Simulation summary

According to PBE, SnSiGe (Cm) (+1.6% (100) biaxial strain) has a lattice constant a of 13.85 Å, a lattice constant b of 4.273 Å, a lattice constant c of 6.068 Å, a density of 4.502 g/cm³, a mean distance to the nearest neighbour of 2.514 Å and a shortest distance from Ge to its first shell of neighbours of 2.438 Å.
At the PBE level, orthorhombic nickel germanide shows a lattice constant a of 5.376 Å, a lattice constant b of 3.496 Å, a lattice constant c of 5.832 Å, a density of 7.959 g/cm³ and a mean distance to the nearest neighbour of 2.352 Å. Measurements on it find a = 5.381, b = 3.428, c = 5.811 Å (diffraction, on the paper's own axes).
According to PBEsol, MoW (P2/m) (+1% (001) biaxial strain) has a lattice constant a of 2.751 Å, a lattice constant b of 4.489 Å, a lattice constant c of 7.638 Å, a density of 14.78 g/cm³, a mean distance to the nearest neighbour of 2.700 Å and a shortest distance from Mo to its first shell of neighbours of 2.697 Å.
At the r2SCAN level, NbScBa2O6 (P4/mmm) (uniaxial strain ε = +2% along [110]) shows a lattice constant a of 4.147 Å, a lattice constant c of 8.268 Å, a density of 5.939 g/cm³, a mean distance to the nearest neighbour of 2.180 Å, a shortest distance from Sc to its first shell of neighbours of 2.074 Å and a longest distance from Sc to its first shell of neighbours of 2.201 Å.
At the PBE level, L12 GaPt3 (Pm-3m) shows a lattice constant a of 3.939 Å, a density of 17.80 g/cm³, a mean distance to the nearest neighbour of 2.785 Å, a shortest distance from Ga to its first shell of neighbours of 2.785 Å and a longest distance from Ga to its first shell of neighbours of 2.785 Å. Measurements on it find a = 3.893 Å (L1_2).
According to PBEsol, HfZrO4 (HZO) (P21/m) has a lattice constant a of 5.153 Å, a lattice constant b of 3.570 Å, a lattice constant c of 7.137 Å, a density of 8.439 g/cm³, a mean distance to the nearest neighbour of 2.064 Å and a β of the conventional cell of 90.00 °.
According to PBEsol, V2ZrNbSi4 (Pmm2) has a lattice constant a of 3.542 Å, a lattice constant b of 7.171 Å, a lattice constant c of 4.673 Å, a density of 5.573 g/cm³ and a mean distance to the nearest neighbour of 2.513 Å.
According to PBEsol, Co2Fe3O5 (R-3m) (uniaxial strain ε = -1% along [0001]) has a lattice constant a of 3.073 Å, a lattice constant c of 34.38 Å, a density of 6.476 g/cm³, a mean distance to the nearest neighbour of 2.104 Å, a shortest distance from Co to its first shell of neighbours of 2.096 Å and a longest distance from Co to its first shell of neighbours of 2.112 Å.
According to PBEsol, LaFe4Sb12 (Im-3) (+2.25% biaxial strain in the (111) plane) has a lattice constant a of 9.145 Å, a density of 7.926 g/cm³, a mean distance to the nearest neighbour of 2.581 Å, a shortest distance from Fe to its first shell of neighbours of 2.525 Å, a longest distance from Fe to its first shell of neighbours of 2.551 Å and a strain normal to the (111) plane of -1.735 %. In experiments on unstrained LaFe4Sb12 (Im-3), a = 9.148 Å (polycrystal, powder X-ray diffraction).
At the PBEsol level, Ru2GeSi (P21) (+0.5% biaxial strain in the (001) plane) shows a lattice constant a of 4.778 Å, a lattice constant b of 4.786 Å, a lattice constant c of 4.742 Å, a density of 9.278 g/cm³, a mean distance to the nearest neighbour of 2.413 Å and a shortest distance from Ge to its first shell of neighbours of 2.432 Å.
According to PBE+D3(BJ), TiS3 (titanium trisulfide) (P21/m) has a lattice constant a of 4.898 Å, a lattice constant b of 3.375 Å, a lattice constant c of 8.667 Å, a density of 3.366 g/cm³, a mean distance to the nearest neighbour of 2.247 Å and a β of the conventional cell of 97.17 °. Experiment gives it a = 4.968, b = 3.401, c = 8.81 Å (295 K, powder X-ray diffraction, on the paper's own axes) and a density of 3.25 g/cm³ (x-ray).
According to PBE, a 2D sheet of As4P3Br3 (uniaxial strain of -2.4% parallel to the shortest primitive vector) has a lattice constant a of 3.562 Å, a lattice constant b of 24.78 Å, a mean distance to the nearest neighbour of 2.503 Å, a height between the outermost atoms of 4.362 Å, a shortest distance from Br to its first shell of neighbours of 2.653 Å and a longest distance from Br to its first shell of neighbours of 2.806 Å.
At the PBEsol level, TiO2 (titanium dioxide) (Pnma) shows a lattice constant a of 5.910 Å, a lattice constant b of 3.718 Å, a lattice constant c of 9.008 Å, a density of 2.679 g/cm³ and a mean distance to the nearest neighbour of 1.822 Å. Experimentally, TiO2 (rutile, P42/mnm) has a density of 4.26 g/cm³ (specific gravity).
At the PBEsol level, HfZr2VO8 (Amm2) shows a lattice constant a of 3.501 Å, a lattice constant b of 7.056 Å, a lattice constant c of 10.27 Å, a density of 7.067 g/cm³ and a mean distance to the nearest neighbour of 2.002 Å.
According to PBE, Zr2Ti4NbN7 (R-3m) (+1.5% biaxial strain in the (0001) plane) has a lattice constant a of 3.142 Å, a lattice constant c of 52.46 Å, a density of 6.272 g/cm³, a mean distance to the nearest neighbour of 2.193 Å, a shortest distance from Zr to its first shell of neighbours of 2.254 Å and a longest distance from Zr to its first shell of neighbours of 2.262 Å.
At the r2SCAN level, Al5CuNbTi (P4/mmm) (-1% (001) biaxial strain) shows a lattice constant a of 3.760 Å, a lattice constant c of 8.612 Å, a density of 4.627 g/cm³, a mean distance to the nearest neighbour of 2.659 Å, a shortest distance from Nb to its first shell of neighbours of 2.659 Å and a longest distance from Nb to its first shell of neighbours of 2.900 Å.
At the PBE level, Li2Na2TeSe3 (P3m1) (at 0.5 gigapascals) shows a lattice constant a of 4.531 Å, a lattice constant c of 10.80 Å, a density of 3.671 g/cm³ and a mean distance to the nearest neighbour of 2.738 Å.
According to PBE, Cd3CoTb10 (P63/mmc) has a lattice constant a of 9.640 Å and a lattice constant c of 9.775 Å.
At the PBE+D3(BJ) level, Bi4AsTe4I (C2/m) shows a lattice constant a of 20.06 Å, a lattice constant b of 4.334 Å, a lattice constant c of 7.619 Å, a density of 7.808 g/cm³, a mean distance to the nearest neighbour of 3.067 Å and a β of the conventional cell of 96.14 °.
At the PBEsol level, AlAsO4 (aluminum arsenate) (I-4) shows a lattice constant a of 5.122 Å, a lattice constant c of 7.565 Å, a density of 2.776 g/cm³, a mean distance to the nearest neighbour of 1.706 Å, a shortest distance from As to its first shell of neighbours of 1.696 Å and a longest distance from As to its first shell of neighbours of 1.696 Å. Experimentally, AlAsO4 (trigonal, P3121) has a density of 3.359 g/cm³.
According to PBEsol, Hg2SSe (P3m1) (+2% uniaxial strain along [0001]) has a lattice constant a of 4.225 Å, a lattice constant c of 7.102 Å, a density of 7.748 g/cm³, a mean distance to the nearest neighbour of 2.585 Å, a shortest distance from Se to its first shell of neighbours of 2.647 Å and a longest distance from Se to its first shell of neighbours of 2.679 Å.
According to PBE, covellite CuS (P63/mmc) (+1.2% uniaxial strain along [0001]) has a lattice constant a of 3.803 Å, a lattice constant c of 16.70 Å, a density of 4.555 g/cm³, a mean distance to the nearest neighbour of 2.209 Å, a shortest distance from S to its first shell of neighbours of 2.118 Å and a longest distance from S to its first shell of neighbours of 2.383 Å. In the lab, unstrained CuS (covellite, P63/mmc) shows a = 3.8, c = 16.36 Å and a density of 4.7 g/cm³ (specific gravity of mineral).
At the r2SCAN level, NbZrSrKO6 (P4/nmm) shows a lattice constant a of 5.773 Å, a lattice constant c of 8.164 Å, a density of 4.966 g/cm³, a mean distance to the nearest neighbour of 2.174 Å, a shortest distance from K to its first shell of neighbours of 2.878 Å and a longest distance from K to its first shell of neighbours of 2.895 Å.
According to PBE+D3(BJ), GaInSSe (P3m1) (+2.4% (0001) biaxial strain) has a lattice constant a of 3.902 Å, a lattice constant c of 15.77 Å, a density of 4.721 g/cm³, a mean distance to the nearest neighbour of 2.531 Å, a shortest distance from In to its first shell of neighbours of 2.539 Å and a longest distance from In to its first shell of neighbours of 2.635 Å.
At the PBE level, β-germanium nitride (P63/m) (P63/m starting geometry) shows a lattice constant a of 8.122 Å, a lattice constant c of 3.111 Å, a density of 5.118 g/cm³, a mean distance to the nearest neighbour of 1.852 Å and a shortest distance from Ge to another atom of 1.850 Å. Experimentally, Ge3N4 (P63/m) has a = 8.032 Å (powder diffraction). Experimentally, Ge3N4 (phase not stated) has a density of 5.25 g/cm³ (300 K).
At the PBE level, HfNi2Si2 (I4/mmm) shows a lattice constant a of 3.753 Å, a lattice constant c of 9.688 Å, a density of 8.570 g/cm³, a mean distance to the nearest neighbour of 2.391 Å, a shortest distance from Si to its first shell of neighbours of 2.266 Å and a longest distance from Si to its first shell of neighbours of 2.304 Å.
At the PBEsol level, Al7Ni (I4/mmm) (+2.4% (001) biaxial strain) shows a lattice constant a of 4.015 Å, a lattice constant c of 15.40 Å, a density of 3.312 g/cm³, a mean distance to the nearest neighbour of 2.720 Å, a shortest distance from Ni to its first shell of neighbours of 2.680 Å and a longest distance from Ni to its first shell of neighbours of 2.839 Å.
According to PBEsol, Cd2MgPAs (P3m1) (uniaxial strain ε = +3.6% along [11-20]) has a lattice constant a of 4.198 Å, a lattice constant c of 6.763 Å, a density of 5.568 g/cm³, a mean distance to the nearest neighbour of 2.668 Å, a shortest distance from Cd to its first shell of neighbours of 2.625 Å and a longest distance from Cd to its first shell of neighbours of 3.105 Å.
At the PBE level, ZnCd3SSe3 (R3m) shows a lattice constant a of 8.511 Å, a lattice constant c of 10.38 Å, a density of 5.140 g/cm³ and a mean distance to the nearest neighbour of 2.507 Å.
At the rev-vdW-DF2 level, AlBN2 (Amm2) (at 2 gigapascals) shows a lattice constant a of 2.790 Å, a lattice constant b of 5.862 Å, a lattice constant c of 4.987 Å, a density of 2.680 g/cm³, a mean distance to the nearest neighbour of 1.535 Å and a shortest distance from N to its first shell of neighbours of 1.416 Å.
At the PBE+U level, FeK6Si2O8 (P-1) shows a lattice constant a of 6.320 Å, a lattice constant b of 6.822 Å and a lattice constant c of 7.682 Å.
According to PBEsol, Ba2BiNbO6 (Pmm2) has a lattice constant a of 4.079 Å, a lattice constant b of 7.992 Å, a lattice constant c of 5.295 Å, a density of 6.470 g/cm³ and a mean distance to the nearest neighbour of 2.119 Å.